{"formula": "Ni2B (nickel boride)", "sg": "I4/mcm, #140", "experiment": "volume 8.82 Å³/atom (diffraction)", "xc": "RPBE", "volume [A^3/atom]": 9.0}